Calculated properties

MgZnO2 in Cm, -0.8% biaxial strain in the (001) plane; r²SCAN; unit cell dimension a 11.65 Å; unit cell dimension b 3.238 Å; unit-cell parameter c 7.675 Å; mass per unit volume 4.305 g/cm³; average nearest-neighbor distance ⟨dNN⟩ 1.961 Å; shortest Zn–neighbor distance in the first coordination shell 1.963 Å
Al4GaN4As in I-4m2, uniaxial strain ∥ [001]: +1.5%; r²SCAN; unit cell dimension a 3.251 Å; unit-cell parameter c 23.73 Å; mass per unit volume 4.086 g/cm³; average nearest-neighbor distance ⟨dNN⟩ 1.972 Å; shortest As–neighbor distance in the first coordination shell 2.362 Å; distance from As to its farthest first-shell neighbor 2.362 Å
Pt2Au3 in R-3m; r²SCAN; unit cell dimension a 2.843 Å; unit-cell parameter c 35.48 Å; mass per unit volume 19.68 g/cm³; average nearest-neighbor distance ⟨dNN⟩ 2.843 Å; shortest Au–neighbor distance in the first coordination shell 2.843 Å; distance from Au to its farthest first-shell neighbor 2.927 Å
Ag2InBi3 in Amm2, biaxially strained by +0.5% in the (001) plane; r²SCAN; unit cell dimension a 3.463 Å; unit cell dimension b 5.121 Å; unit-cell parameter c 18.09 Å; mass per unit volume 9.910 g/cm³; average nearest-neighbor distance ⟨dNN⟩ 2.995 Å; shortest Bi–neighbor distance in the first coordination shell 3.036 Å
Rh5Cu2 in Immm; r²SCAN; unit cell dimension a 2.685 Å; unit cell dimension b 3.726 Å; unit-cell parameter c 18.46 Å; mass per unit volume 11.54 g/cm³; average nearest-neighbor distance ⟨dNN⟩ 2.627 Å; shortest Rh–neighbor distance in the first coordination shell 2.622 Å
MnZnGa4O8 in F-43m, biaxially strained by +1% in the (111) plane; r²SCAN; unit cell dimension a 8.440 Å; mass per unit volume 5.827 g/cm³; average nearest-neighbor distance ⟨dNN⟩ 2.000 Å; shortest Zn–neighbor distance in the first coordination shell 1.988 Å; distance from Zn to its farthest first-shell neighbor 2.006 Å; perpendicular strain ε⊥ along the (111) normal -0.748 %
Ga4B3N7 in R3m; HSE06; unit cell dimension a 2.931 Å; unit-cell parameter c 50.61 Å; mass per unit volume 5.417 g/cm³; average nearest-neighbor distance ⟨dNN⟩ 1.697 Å
PdPt2CoGe2 in P-6m2; PBEsol; unit cell dimension a 4.185 Å; unit-cell parameter c 5.527 Å; mass per unit volume 13.88 g/cm³; average nearest-neighbor distance ⟨dNN⟩ 2.509 Å
CaCu4SbAs in Cmmm, at 3 GPa; r²SCAN; unit cell dimension a 10.52 Å; unit cell dimension b 10.85 Å; unit-cell parameter c 4.006 Å; mass per unit volume 7.135 g/cm³; average nearest-neighbor distance ⟨dNN⟩ 2.554 Å; shortest Cu–neighbor distance in the first coordination shell 2.427 Å
Nb8V in I4/mmm, uniaxial strain ∥ [001]: -2.4%; r²SCAN; unit cell dimension a 9.901 Å; unit-cell parameter c 3.192 Å; mass per unit volume 8.428 g/cm³; average nearest-neighbor distance ⟨dNN⟩ 2.787 Å; shortest Nb–neighbor distance in the first coordination shell 2.769 Å; distance from Nb to its farthest first-shell neighbor 3.351 Å
TaPtSe2Te2 in P-3m1; r2SCAN+rVV10; unit cell dimension a 3.711 Å; unit-cell parameter c 12.35 Å; mass per unit volume 8.899 g/cm³; average nearest-neighbor distance ⟨dNN⟩ 2.652 Å
SrAg2SnS4 in I222, -0.8% uniaxial strain along [010]; HSE06; unit cell dimension a 6.905 Å; unit cell dimension b 7.159 Å; unit-cell parameter c 7.842 Å; mass per unit volume 4.715 g/cm³; average nearest-neighbor distance ⟨dNN⟩ 2.515 Å; shortest Sr–neighbor distance in the first coordination shell 3.196 Å
Sr2GaO3Br in P4/nmm, at 9 GPa; r²SCAN; unit cell dimension a 3.832 Å; unit-cell parameter c 14.36 Å; mass per unit volume 5.873 g/cm³; average nearest-neighbor distance ⟨dNN⟩ 2.213 Å; mean first-shell distance ⟨R⟩ for the Sr site 2.624 Å
Zn2PN3 in Cmc21, +1% biaxial strain in the (001) plane; HSE06; unit cell dimension a 9.455 Å; unit cell dimension b 5.518 Å; unit-cell parameter c 4.892 Å; mass per unit volume 5.303 g/cm³; average nearest-neighbor distance ⟨dNN⟩ 1.764 Å; shortest N–neighbor distance in the first coordination shell 1.613 Å [experimental value: Zn2PN3 (Cmc21): a = 9.418, b = 5.44, c = 4.948 Å (powder X-ray diffraction, on the paper's own axes)]
ordered ZrTe0.5Se0.5 in Pmc21; r²SCAN; unit cell dimension a 3.695 Å; unit cell dimension b 6.857 Å; unit-cell parameter c 7.239 Å; mass per unit volume 7.045 g/cm³; average nearest-neighbor distance ⟨dNN⟩ 2.785 Å
LaRhSi2 in Cmcm; r²SCAN; unit cell dimension a 4.335 Å; unit cell dimension b 16.96 Å; unit-cell parameter c 4.202 Å; mass per unit volume 6.406 g/cm³; average nearest-neighbor distance ⟨dNN⟩ 2.599 Å; shortest Si–neighbor distance in the first coordination shell 2.384 Å
PtTl2F6 in P-3m1; r²SCAN; unit cell dimension a 5.956 Å; unit-cell parameter c 4.733 Å; mass per unit volume 8.198 g/cm³; average nearest-neighbor distance ⟨dNN⟩ 2.169 Å; distance from Tl to its farthest first-shell neighbor 3.033 Å
Ru9Ni in P-6m2; r²SCAN; unit cell dimension a 2.700 Å; unit-cell parameter c 21.08 Å; mass per unit volume 12.08 g/cm³; average nearest-neighbor distance ⟨dNN⟩ 2.612 Å
Mg3Hg5S8 in R3m, at 3 GPa; HSE06; unit cell dimension a 4.068 Å; unit-cell parameter c 79.11 Å; mass per unit volume 5.854 g/cm³; average nearest-neighbor distance ⟨dNN⟩ 2.464 Å; shortest Hg–neighbor distance in the first coordination shell 2.513 Å; distance from Hg to its farthest first-shell neighbor 2.528 Å
SbTeSe4 in C2/c, -0.75% biaxial strain in the (001) plane; r2SCAN+D3(BJ); unit cell dimension a 13.33 Å; unit cell dimension b 7.716 Å; unit-cell parameter c 12.64 Å; mass per unit volume 5.871 g/cm³; average nearest-neighbor distance ⟨dNN⟩ 2.786 Å; shortest Te–neighbor distance in the first coordination shell 2.786 Å
Cs2NaNF6 in Fm-3m, at 3 GPa; HSE06; unit cell dimension a 8.435 Å; mass per unit volume 4.614 g/cm³; average nearest-neighbor distance ⟨dNN⟩ 2.106 Å; shortest Cs–neighbor distance in the first coordination shell 2.997 Å; distance from Cs to its farthest first-shell neighbor 2.997 Å; volume change -6.285 %
InGeS3 in C2/m, at 1.5 GPa; r2SCAN+D3(BJ); unit cell dimension a 12.17 Å; unit cell dimension b 3.607 Å; unit-cell parameter c 9.869 Å; mass per unit volume 4.346 g/cm³; average nearest-neighbor distance ⟨dNN⟩ 2.303 Å; shortest Ge–neighbor distance in the first coordination shell 2.213 Å
C5H4N2O3S2 in P-1; r2SCAN+D3(BJ); unit cell dimension a 5.749 Å; unit cell dimension b 7.332 Å; unit-cell parameter c 8.989 Å; mass per unit volume 1.965 g/cm³; average nearest-neighbor distance ⟨dNN⟩ 1.232 Å [experimental value: a = 5.833, b = 7.459, c = 9.197 Å (293 K, X-ray diffraction, on the paper's own axes)]
Fe5Pt2PdNi2 in P4/mmm; PBEsol; unit cell dimension a 2.622 Å; unit-cell parameter c 18.00 Å; mass per unit volume 11.98 g/cm³; average nearest-neighbor distance ⟨dNN⟩ 2.539 Å
Ti5S4Se6 in C2/m, C2/m order with 53% unlike pairs; r2SCAN+D3(BJ); unit cell dimension a 13.31 Å; unit cell dimension b 3.478 Å; unit-cell parameter c 13.42 Å; mass per unit volume 4.498 g/cm³; average nearest-neighbor distance ⟨dNN⟩ 2.461 Å; lattice parameter β (conventional cell) 91.00 degrees
PtGe6S2Se5 in C2/m; PBEsol; unit cell dimension a 12.97 Å; unit cell dimension b 3.815 Å; unit-cell parameter c 11.85 Å; mass per unit volume 6.258 g/cm³; average nearest-neighbor distance ⟨dNN⟩ 2.556 Å; lattice parameter β (conventional cell) 99.48 degrees
B6NP4As in P3m1; HSE06; unit cell dimension a 3.128 Å; unit-cell parameter c 15.51 Å; mass per unit volume 3.507 g/cm³; average nearest-neighbor distance ⟨dNN⟩ 1.873 Å; shortest N–neighbor distance in the first coordination shell 1.597 Å; distance from N to its farthest first-shell neighbor 1.597 Å
spinel cadmium indium oxide, at 12 GPa; HSE06; unit cell dimension a 9.000 Å; mass per unit volume 7.398 g/cm³; average nearest-neighbor distance ⟨dNN⟩ 2.143 Å; shortest O–neighbor distance in the first coordination shell 2.143 Å; distance from O to its farthest first-shell neighbor 2.144 Å; volume change -6.684 % [experimental value: CdIn2O4 (spinel, Fd-3m) at ambient pressure: a = 9.167 Å, density 6.92 g/cm³ (powder)]
C6N6O3 in P21; r2SCAN+D3(BJ); unit cell dimension a 5.835 Å; unit cell dimension b 7.590 Å; unit-cell parameter c 9.090 Å; mass per unit volume 1.767 g/cm³; average nearest-neighbor distance ⟨dNN⟩ 1.257 Å; lattice parameter β (conventional cell) 107.7 degrees [experimental value: a = 6.093, b = 7.504, c = 9.297 Å (293 K, on the paper's own axes)]
V2AgO6 in P-1, at 4 GPa; PBEsol; unit cell dimension a 3.572 Å; unit cell dimension b 4.938 Å; unit-cell parameter c 6.511 Å; mass per unit volume 5.131 g/cm³; average nearest-neighbor distance ⟨dNN⟩ 1.765 Å; shortest O–neighbor distance in the first coordination shell 1.670 Å
Sc6CoNi in Pmmm, uniaxial strain ∥ [010]: +1.2%; PBEsol; unit cell dimension a 3.141 Å; unit cell dimension b 6.394 Å; unit-cell parameter c 7.771 Å; mass per unit volume 4.122 g/cm³; average nearest-neighbor distance ⟨dNN⟩ 2.793 Å; shortest Sc–neighbor distance in the first coordination shell 2.672 Å
Pb2Sn2S3Te in Pmm2, -2.4% uniaxial strain along [100]; r²SCAN; unit cell dimension a 4.149 Å; unit cell dimension b 6.077 Å; unit-cell parameter c 8.854 Å; mass per unit volume 6.513 g/cm³; average nearest-neighbor distance ⟨dNN⟩ 2.858 Å; shortest Sn–neighbor distance in the first coordination shell 2.745 Å